Calculated properties

NaAgO in I4/mmm, no. 139, uniaxial strain ε = -2% along [001]
functional: PBE
average volume per atom: 18 Å^3/atom
expt.: unstrained NaAgO (I4/mmm): volume 17.43 Å³/atom (diffraction)

Al₈NAs₄Sb₃ in P3m1, no. 156, at 1 gigapascals
functional: PBEsol
average volume per atom: 23 Å^3/atom

YInN₂ in P4/mmm, no. 123
functional: PET-MAD-S 1.6 (machine-learned potential)
average volume per atom: 14 Å^3/atom

AuCu3-type ScIn₃ in Pm-3m, no. 221
functional: LDA
average volume per atom: 21 Å^3/atom
expt.: volume 22.18 Å³/atom (diffraction)

θ-Al₂O₃, ε_biax = -4.5% in the (001) plane
functional: SevenNet-l3i5 (machine-learned potential)
average volume per atom: 9 Å^3/atom
expt.: unstrained Al2O3 (C2/m): volume 9.37 Å³/atom (diffraction)

SrIr2 in Fd-3m, +2% biaxial strain in the (001) plane
functional: PW91
average volume per atom: 20 Å^3/atom

zincblende ZnS in F-43m, no. 216, ε_biax = +0.75% in the (110) plane
functional: PBEsol
average volume per atom: 19 Å^3/atom
expt.: unstrained ZnS (F-43m): volume 20.51 Å³/atom (diffraction)

ordered Si₀.₅Ge₂.₅P₄ in Pm, no. 6, at 2 gigapascals
functional: PET-MAD-S 1.6 (machine-learned potential)
average volume per atom: 22 Å^3/atom